First-principles data

| compound | space group | case | theory | remark | result | experiment |
|---|---|---|---|---|---|---|
| CoNiCu3Al5 intermetallic | P4mm | (110) face, film thickness 4.1 Å | r2SCAN meta-GGA | - | work function Φ 4.75 eV | - |
| uranium vanadium oxide (UV2O6) | P-31m | Va_V (q = 0) defect, 27-atom supercell, referenced to the pure elements | DFT (PBEsol) | - | E_form 3.57 eV | - |
| MnCoGe | P63/mmc | - | r2SCAN meta-GGA | - | electronic DOS in a window of about ±0.4 eV centered on the Fermi energy 0.562 states/eV per atom; spin polarisation in the vicinity of the Fermi level -12.58 %; maximum spin magnetic moment on a single atom 3.378 Bohr magnetons | ordered moment 2.4 μB (hexagonal Ni2In-type, for Mn, NMR) |
| Fr4OCl2 | I4/mmm | (100) surface, 8.7 Å film | HSE06 hybrid DFT | - | theoretical energy gap 1.05 eV | - |
| In2Ga6As2Bi3Sb3 | C2 | - | r2SCAN meta-GGA | - | energy of mixing ΔE_mix (reference states: InGa3AsSb3 and InGa3AsBi3, both in space group Pmm2) 3.069 meV atom⁻¹ | - |
| potassium praseodymium sulfide (KPrS2) | R-3m | (11-20) face, film thickness 4.1 Å | MS0 | - | maximum spin magnetic moment on a single atom 1.923 Bohr magnetons | - |
| TaNbCN | R-3m | W substituting for Nb, 1 in 8 | DFT (PBEsol) | - | electronic DOS in a window of about ±0.4 eV centered on the Fermi energy 0.327 states/eV per atom | - |
| Mg2Ru2Sn | P4/mbm | - | PBEsol+DMFT | - | maximum long-time d-shell magnetic moment in the paramagnetic phase 0.209 Bohr magnetons; max. instantaneous d moment 1.413 Bohr magnetons; quasi-particle mass in units of the bare band mass 1.282 | - |
| barium calcium oxide (BaCaO20) | I4/mmm | - | r²SCAN+D3(BJ) | - | electronic DOS in a window of about ±0.4 eV centered on the Fermi energy 0.825 states/eV per atom | - |
| CrNi5 | P4/mmm | (101) surface, 9.5 Å film | HSE06 hybrid DFT | - | theoretical energy gap 0.00 eV | - |
| DyNi2Si2 | I4/mmm | - | HSE06 hybrid DFT | - | electronic DOS in a window of about ±0.2 eV centered on the Fermi energy 0.421 states/eV per atom; spin polarisation in the vicinity of the Fermi level -8.63 %; maximum spin magnetic moment on a single atom 5.060 Bohr magnetons | - |
| Ni3AgAl4 intermetallic | P4/mmm | Vac_Ni (q = 0) defect (site 2 of 2), 32-site supercell | HSE06 hybrid DFT | - | electronic DOS in a window of about ±0.4 eV centered on the Fermi energy 0.254 states/eV per atom | - |
| CsKSeF6 | P312 | Cs_i (q = 0) defect, 27-site supercell | MGGAC | - | net spin magnetization integrated over the cell 1 Bohr magnetons; maximum spin magnetic moment on a single atom 0.194 Bohr magnetons | - |
| NaCuF3 | Pnma | - | HSE06 hybrid DFT | - | a 5.902 Å; unit-cell parameter b 7.472 Å; cell length c 5.454 Å; crystallographic density D_x 3.963 g/cc; average nearest-neighbor distance 1.984 Å; separation of the closest pair of atoms 1.881 Å | - |
| potassium aluminum gallium selenide (K2AlGaSe4) | C2 | - | AM05 | - | harmonic average of the effective mass of holes over crystal directions 1.308 m_e; energy of mixing ΔE_mix (reference states: KGaSe2 and KAlSe2, both in space group C2/c) 2.116 meV atom⁻¹ | - |
| Hf3Mo2Pd | Cmmm | (010) surface, 13.7 Å film | DFT (PBEsol) | - | electronic DOS in a window of about ±0.2 eV centered on the Fermi energy 1.016 states/eV per atom | - |
| Ru6CuIr2Co6 intermetallic | Cm | - | r2SCAN meta-GGA | not the ground state; doubtful: it includes the strain energy of another functional's geometry | energy of mixing ΔE_mix (reference states: Ru2IrCo2 and Ru2CuCo2, both in space group R3m) 7.826 meV atom⁻¹ | - |
| indium telluride (In2Te) | P-3m1 | - | PET-OMAD-S (machine-learned potential) | - | mean atomic volume 29.6 A^3/atom | - |
| Al6Ge5 | R-3c | Cl substituting for Al, 1 in 24 | r2SCAN meta-GGA | - | ΔE_sub 0.32 eV | - |
| Hf3S2Se3Te | Cm | neutral Te-on-S antisite (site 2 of 2), 27-atom cell | optB88-vdW | - | theoretical occupied-unoccupied gap 0.179 eV | - |
| barium vanadium sulfide (Ba2VS4) | P21/m | Va_S (q = 0) defect (site 2 of 3), 28-site supercell | HSE03 | - | net spin magnetization integrated over the cell 6 Bohr magnetons; maximum spin magnetic moment on a single atom 1.642 Bohr magnetons | - |
| NbRh2Al intermetallic | P4/mmm | - | PET-OMat-S (machine-learned potential) | without LO-TO splitting | top zone-centre optical mode 328 cm⁻¹ | - |
| TiCoCu2 | Fmmm | - | DFT (PBEsol) | - | theoretical energy gap 0.00 eV | - |
| Nb4Mo3Cr intermetallic | P4/mmm | (110) face, film thickness 4.5 Å | HSE12 | - | electronic DOS in a window of about ±0.2 eV centered on the Fermi energy 0.531 states/eV per atom; spin polarisation in the vicinity of the Fermi level 2.87 %; maximum spin magnetic moment on a single atom 3.133 Bohr magnetons | - |